optB86b-vdW gives Cu3Au-type ScPt<sub>3</sub> a cell length a of 3.979 Å. Experiment gives ScPt3 (Pm-3m) a = 3.958 Å (ordered Cu3Au type).
B3LYP predicts that Cs3Cu2I5 [Pnma] has an E<sub>f</sub> of -1.2 eV atom⁻¹.
MS2 predicts that fcc palladium has an orientation-averaged shear modulus G of 64.7 GPa, an aggregate Young's modulus of 175 GPa, a ν (polycrystalline) of 0.355, an elastic stiffness coefficient c<sub>11</sub> of 260 GPa, an elastic stiffness coefficient c<sub>12</sub> of 173 GPa and an elastic stiffness coefficient c<sub>13</sub> of 173 GPa. In the lab, Pd (Fm-3m) shows a shear modulus of 43 GPa (polycrystal, 298 K, coarse-grained, ultrasonic), a Young's modulus of 123 GPa (fcc), a Poisson's ratio of 0.39 (fcc), a C11 of 234.1 GPa (0 K, low-temperature limit) and a C12 of 173 GPa (single crystal, 298 K).
revPBE+D3 gives monoclinic gallium(III) sulfide [Cc] (remark: the highest polar mode's) a long-wavelength transverse optical (TO) phonon frequency of 396 cm⁻¹. Measurements on Ga2S3 (γ, F-43m) find a zone-centre TO phonon of 9.45 THz (298 K, infrared reflectivity).
HSEsol gives LiSn<sub>2</sub>As<sub>2</sub> [R-3m] a cell length a of 3.942 Å and a unit cell dimension c of 25.609 Å.
r²SCAN+rVV10 predicts that alpha-manganese(III) oxide [Pbca] has a volume per atom of 10 Å³ per atom. As measured, Mn2O3 (Pbca) has a volume of 10.43 Å³/atom (diffraction).
BEEF-vdW, with its ensemble's spread gives alpha-cadmium sulfate an E<sub>f</sub> of -1.3 eV atom⁻¹. Measurements on it find a formation enthalpy of -933.5 kJ/mol, or -1.613 eV/atom (298 K).
HSE06+D3 predicts that cobalt(II) bromide (CoBr<sub>2</sub>) [P-3m1] (remark: D3 may have made this false; near a switch in D3) has an incompressibility of 28 GPa. In experiments on it, the bulk modulus is 24.9 GPa.
DFT-HSE06 predicts that millerite (nickel(II) sulfide) has an E<sub>f</sub> of -0.6 eV atom⁻¹. In experiments on NiS (R3m), the formation enthalpy is -82 kJ/mol, or -0.425 eV/atom (millerite, 298.15 K).
r²SCAN+rVV10 gives CaMgSi [Pnma] a cell length a of 7.452 Å, a b-axis length of 4.419 Å and a unit cell dimension c of 8.247 Å. When it is measured, a = 7.476, b = 4.426, c = 8.301 Å (powder XRD, on the paper's own axes).
r²SCAN0 predicts that Nd<sub>3</sub>Ni<sub>13</sub>B<sub>2</sub> [P6/mmm] (remark: 4f moments left out) has a spin moment at the Ni site of 1.21 μ_B.
PBE+U gives K<sub>2</sub>AgVS<sub>4</sub> [Fddd] a cell length a of 5.841 Å, a b-axis length of 13.255 Å and a unit cell dimension c of 22.691 Å. In the lab, K2AgVS4 (Fddd) shows a = 5.807, b = 12.939, c = 22.296 Å (diffraction, on the paper's own axes).
r²SCAN+rVV10 gives brucite magnesium hydroxide a frequency of the highest optical mode at Γ with LO–TO splitting of 3817 cm⁻¹.
DFT (LDA) gives Zn2Te3O8 [C2/c] (remark: of the electrons alone, at long wavelengths) a refractive index (RI) of 2.16 and a birefringence Δn of 0.263.
r²SCAN+U, harmonic gives perovskite potassium cobalt fluoride (remark: without LO-TO splitting) a highest optical phonon frequency at Γ of 446 cm⁻¹. Measurements on it find a highest zone-centre phonon of 423 cm⁻¹ (at room temperature, by infrared reflectivity, on a single crystal).
DFT-PBE gives spinel ZnCr2S4 [Fd-3m] (remark: the highest polar mode's) a long-wavelength transverse optical (TO) phonon frequency of 360 cm⁻¹.
vdW-DF2 gives AuBe5-type ZrNi5 [F-43m] a cell length a of 6.868 Å. As measured, it has a = 6.71 Å (powder X-ray diffraction).
r²SCAN+D3 predicts that potassium red bronze (KMo<sub>3</sub>O<sub>9</sub>) has a spin moment at the Mo site of 0.00 μ_B.
r²SCAN0 predicts that rock-salt EuS [Fm-3m] has a volume per atom of 27 Å³ per atom. Experimentally, EuS (Fm-3m) has a volume of 26.58 Å³/atom (diffraction).
DFT-PBE predicts that Cs<sub>2</sub>MgSn<sub>3</sub>Se<sub>8</sub> [P2<sub>1</sub>2<sub>1</sub>2<sub>1</sub>] has a volume per atom of 37 Å³ per atom. In the lab, it shows a volume of 33.29 Å³/atom (293 K, diffraction).
DFT-PBE gives full-Heusler Rh<sub>2</sub>MnGe a spin moment at the Rh site of 0.00 μ_B and a spin moment at the Mn site of 3.55 μ_B.
DFT-HSE06 predicts that Cs2TlAgBr6 [Fm-3m] has a calculated bandgap of 0.0 eV. In the lab, Cs2TlAgBr6 (Fm-3m) shows a band gap of 0.95 eV.
PBE0 predicts that inverse spinel CuFe2O4 [Imma] has a calculated minimum direct band gap of 3.42 eV.
BEEF-vdW gives Gd<sub>5</sub>Si<sub>3</sub> [P6<sub>3</sub>/mcm] a net magnetic moment μ of 4.7 μB per atom.